C8H10FeO4 (P-1): theory against experiment

Volume: calculated: r2SCAN+rVV10 8.95 Å³/atom | measured: 9.39 Å³/atom (298 K, diffraction)